Computed values

With GW (G0W0 from PBE), we obtain for fluorite cadmium(II) fluoride a calculated smallest direct gap of 6.144 eV. In experiments on it, the smallest direct gap is 8.7 eV.
With PBEsol, we obtain for BaAlSiH (P3m1) (-0.8% uniaxial strain along [0001]) a volume of 20.2 Å³/atom.